Simulation summary

Crystal; Symmetry; Functional; Atomic volume [A^3/atom]; lab value
NaLaZn2O4; P21/c; r2SCAN; 13; -
Ca2Bi; I4/mmm; r2SCAN+rVV10; 33; volume = 30.71 Å³/atom (diffraction)
Cu9Zn7Ga2; P-31m; r2SCAN; 13; -
NaZnSb; Pbca; r2SCAN; 23; NaZnSb (P4/nmm): volume = 24.61 Å³/atom (diffraction)
K4TeAt2; I4/mmm; r2SCAN; 45; -
Mo2CuAl5; P-4m2; revTPSS; 14; -
Cu3Au3Ta2Te8; R3m; HSE06; 29; -
K6NaGeO3(PO4)S; P21; HSE06; 21; -
Ni6Be5Zn3; P4/mmm; r2SCAN; 10; -
Cr2SnO4; R-3m; r2SCAN+U; 15; -
RuRhIrZnGa2Ge2; Pnn2; r2SCAN; 15; -
Ti4N3; C2/m; r2SCAN; 11; -